- AlGa₂P₂As (space group I4̄m2, #119): HSE06@PBE computed smallest direct gap 2.239 eV
- NiTaSi (space group F4̄3m, #216), on the lattice of HfNiSi: PBEsol electronic density of states near the Fermi level (within about 0.2 eV) 0.785 states/eV per atom, mean Fermi speed 3.640 10⁵ m/s, largest atomic spin magnetic moment 0.000 μB
- wurtzite CdS (space group P63mc): LDA computed VBM–CBM gap 0.90 eV [measured: band gap = 2.4 eV (greenockite)]
- Ca₂AsCl (space group R3̄m, #166): WC computed smallest direct gap 1.402 eV
- tetragonal PbTiO3 (space group P4mm), -3% biaxial strain in the (001) plane: PBEsol stiffness matrix element C44 45.28 GPa, strain energy 7.418 meV per atom, ⟨σ_∥⟩ (tension positive) -3.441 GPa, ν (Hill average) 0.276, v_L (polycrystal) 4.265 km s⁻¹, polycrystalline shear wave velocity 2.374 km s⁻¹ [measured: unstrained PbTiO3 (P4mm): C44 = 65.1 GPa (Brillouin scattering); unstrained PbTiO3 (tetragonal perovskite, P4mm): Poisson's ratio = 0.2]
- wurtzite CdSe (space group P63mc), at 1 GPa: PBEsol cell volume per atom 27.7 Å3/atom [measured: CdSe (P63mc) at ambient pressure: volume = 28.05 Å³/atom (diffraction)]
- stishovite (SiO2) (space group P42/mnm), at 16 GPa: HSE06@PBE computed VBM–CBM gap 8.39 eV [measured: SiO2 (P42/mnm) at ambient pressure: optical gap = 8.75 eV (single crystal, 290 K, optical absorption threshold)]
- Pb₂AgLa (space group P4/nmm, #129): PBEsol stiffness matrix element C33 79.59 GPa, stiffness matrix element C44 23.34 GPa, ν (Hill average) 0.309, v_L (polycrystal) 3.018 km s⁻¹, polycrystalline shear wave velocity 1.588 km s⁻¹, θ_D from elastic constants 176.9 K